Simulation summary

Crystal	Space group	Theory	Volume [Å³ per atom]	measured
Rb8Ge3S8	Cm	r2SCAN+rVV10	32	-
WTa6Ti	P4/mmm	r2SCAN+rVV10	17	-
ZnHg2MgS4	P2221	DFT (r2SCAN)	23	-
VAg2KO4	I-42m	DFT (r2SCAN)	15	-
RbIF2	Pnnm	r2SCAN+rVV10	25	-
CoNiOF3	Cm	r2SCAN+U	11	-
PtNa2Cl6	P21/c	r2SCAN+rVV10	22	-
InI	Cmcm	optB86b-vdW	36	volume 37.35 Å³/atom (diffraction)